PtAl3Cu2Ti4 (Amm2) by SOGGA11 => D(E) averaged from about 0.4 eV below to about 0.4 eV above E_F 0.887 states/eV per atom, spin polarization around the Fermi energy -0.03 %, largest single-site spin moment (m_max) 0.130 Bohr magnetons
TaBa2As3 (Cmcm) by N12-SX => D(E) averaged from about 0.4 eV below to about 0.4 eV above E_F 0.211 states/eV per atom
Hf6NO (P-31c), S_N, 1 out of 4 by HSE06 => D(E) averaged from about 0.4 eV below to about 0.4 eV above E_F 0.391 states/eV per atom
tetragonal PbSe₂ (I4/mcm, No. 140), Er incorporated on the Pb sublattice, 1 in 8 by PBEsol => substitution energy E_sub -3.21 eV
RbNbS3 (Cmc21), (010) surface, 12.1 Å film by r2SCAN (remark: doubtful: it includes the strain energy of another functional's geometry) => surface energy γ 0.14 J m⁻²
Ge2Si10H3, 2D sheet by r2SCAN => ionization potential (IP) 4.62 eV
Pt2Si3 (P6_3/mmc), Rh_Si (6-fold site), 16.7% Rh-doped by SOGGA => D(E) averaged from about 0.4 eV below to about 0.4 eV above E_F 0.409 states/eV per atom
SnTa2O6 (C2/m), (110) slab, 14.1 Å thick film by HSE06 => electron affinity 2.41 eV
ordered PdIn0.5Al0.5, film with its surfaces parallel to the (110) planes, ≈9-Å-thick layer by r2SCAN => vacuum work function 4.65 eV
SnBa2Te3 (P-3m1) by r2SCAN => atomic volume 40.2 Å³/atom
SnTaS4 (P2_1/m) by r2SCAN+rVV10 => formation enthalpy -0.91 eV per atom
AgCaF3 (R3c), neutral Ag_Ca, 30-atom supercell, referenced to the pure elements by r2SCAN => ΔE_f 8.69 eV
SnGeSi4 (P3m1), Ga_Ge (next to 1 Ge and 3 Si), 1 out of 6 by r2SCAN => cell parameter a 3.987 Å, cell length c 19.83 Å, ⟨d⟩ from the doped site to its 4 NNs 2.415 Å, relative change in volume per atom -0.132 %
Sn2Si2Ge3 (P1), neutral Si vacancy (site 2 of 4), 42-atom cell, from the pure elements by r2SCAN (remark: doubtful: it includes the strain energy of another functional's geometry) => ΔE_f 1.71 eV
NbWMoS6 (P3m1), neutral Nb-on-Mo antisite, 36-atom cell by HSE12 => D(E) averaged from about 0.4 eV below to about 0.4 eV above E_F 0.261 states/eV per atom
CaIrO3 (calcium iridate), film with its surfaces parallel to the (001) planes, thickness ~10 Å, S replacing the outermost O atoms by r2SCAN (remark: doubtful) => vacuum work function 4.46 eV
gamma-gallium selenide (R3m), substitutional vanadium impurity at the Se site (site 2 of 2), 1 out of 14 by rVV10 (remark: doubtful: the run may have ended in a false, metastable or unconverged electronic or spin state) => substitution energy E_sub 3.89 eV
Nb2W3Mo2 (R-3m), neutral Nb vacancy, 28-atom cell, from the pure elements by PBEsol => ΔE_f 4.03 eV
Mo2S3 (molybdenum sesquisulfide) (P2_1/m) by r2SCAN => atomic volume 16.7 Å³/atom [lab value: volume 16.48 Å³/atom (diffraction)]
La6As2P3S (C2/m), neutral V_As, supercell of 36 atoms by rMS-RPBEl => D(E) averaged from about 0.4 eV below to about 0.4 eV above E_F 0.348 states/eV per atom
ZrHfS (Imm2) by PBEsol => atomic volume 19.3 Å³/atom
LaPt4Pd (P6/mmm) by PET-OMat-S (machine-learned potential) => Voigt–Reuss–Hill shear modulus 71.84 GPa, E_Hill 188.1 GPa, elastic constant C11 251.8 GPa, elastic constant C12 120.0 GPa, elastic constant C13 107.7 GPa, elastic constant C33 307.1 GPa
RhLaMgSi2 (I-4m2), Zn_Si, 1 out of 10 by MACE-MPA-0 (machine-learned potential) => substitution energy E_sub 0.92 eV
AlTa4S8 (I-4m2), neutral V_S (3-fold site), supercell of 26 atoms by r2SCAN => D(E) averaged from about 0.4 eV below to about 0.4 eV above E_F 0.309 states/eV per atom
ScPd2Pb (Fm-3m), (110) surface, 4.7 Å film by r2SCAN => computed band gap 0.00 eV
TiRu6Al5 (Cmmm), (010) surface, 6.3 Å film by PET-MAD-S 1.6 (machine-learned potential) => surface energy γ 2.38 J m⁻²
InHg2AgS4 (I-42m), neutral Kr_i, 32-atom supercell, referenced to the pure elements by HSE06 (remark: doubtful: it includes the strain energy of another functional's geometry) => ΔE_f 3.20 eV
Pb2MgS2Se (P-3m1) by PBEsol (remark: without LO-TO splitting) => highest phonon wavenumber at q = 0 (without LO–TO splitting) 245 1/cm
PtIr5 (Cmmm), (100) slab, 7.7 Å thick film by MS0 => computed band gap 0.00 eV
Co6BaAs4 (I4/mmm), (101) slab, 7.4 Å thick film by PBEsol => average nearest-neighbor distance ⟨d_NN⟩ 2.354 Å, z_max − z_min of the slab's atomic positions 6.945 Å, minimum interatomic distance 2.233 Å
MgV2P2O10 (C2/m), Al substituting for V, 1 in 6 by HSEsol => computed energy gap between occupied and unoccupied states 2.231 eV, total magnetization of the cell 4 Bohr magnetons, largest single-site spin moment (m_max) 0.786 Bohr magnetons
AlCuV (I4mm), neutral v_V, 27-atom supercell, referenced to the pure elements by OFR2 (remark: doubtful: it includes the strain energy of another functional's geometry) => ΔE_f 1.77 eV